DFT results

[DFT-HSE06] Ti3WN4 (space group Pm-3m): E_f = -1.31 eV/atom
[Meep, on r2SCAN+U with the gap of HSE06] double perovskite strontium nickel molybdate (space group I4/m), gap: HSE06, wavelength: 248, period: 100, width: 30, height: 100: 248 nm extinction ratio as a wire-grid polarizer = 29.3 dB, wire-grid polarizer transmittance at 248 nm = 54 %
[DFT-r2SCAN] AgCuZnSnTe4 (space group I-4): mean atomic volume = 30.4 A^3/atom
[DFT-r2SCAN] CaZnGa4 (space group P6/mmm): majority-minus-minority spin polarisation of the current = 0.00 %, smallest principal plasma frequency = 5.40 eV, ωp (maximum over directions) = 7.79 eV, ρλ = 11.0 10⁻¹⁶ Ω m², resistivity–mean free path product along the most favorable axis = 9.5 10⁻¹⁶ Ω m², worst-axis ρλ product = 15.8 10⁻¹⁶ Ω m²
[r2SCAN+rVV10] BiSb3Se6 (space group P21/m): E_f = -0.30 eV/atom
[r2SCAN+D4] Ga2SeS (space group P-3m1) (remark: without LO-TO splitting): maximum zone-center phonon frequency (no LO-TO splitting) = 343 1/cm [measured: GaSe0.5S0.5 (alloy, layered hexagonal, P63/mmc): highest zone-centre phonon = 340 cm⁻¹ (Raman spectroscopy)]
[DFT-r2SCAN] Li2Sr2Si5O13 (space group P-1): magnetic moment per atom = 0.00 Bohr magnetons per atom
[DFT-r2SCAN] Pr4SnTe3 (space group I4/mmm), (100) face: E_surf = 0.49 J/m²
[DFT-r2SCAN] Sr4V4O11 (space group C2/m), (010) face: E_surf = 1.04 J/m²
[r2SCAN+rVV10] Bi4InTe7 (space group P-3m1): bulk elastic modulus = 32 GPa
[r2SCAN, for the best-conducting or the mean polarisation] LiY4Al3 (space group Im-3m) (remark: above a zero of ε1 at 0.74 eV that is too damped to count): lowest plasmon energy for the electric field along the most conductive direction or averaged over directions = 12.99 eV
[linear response in r2SCAN] Sc2CoAl4Si2 (space group I4/mmm): EPC constant λ = 0.16
[DFT-HSE06] Ag2S3 (space group Fdd2): E_f = -0.03 eV/atom
[DFT-HSE06] Bi2AlSe2BrCl4 (space group P-1): theoretical smallest direct gap = 2.33 eV
[DFT-r2SCAN] Zr6N5 (space group C2/m), (10-1) face: E_surf = 1.60 J/m²
[DFT-r2SCAN] Ag4Zn3 (space group I4/mmm), (107) face: work function = 4.54 eV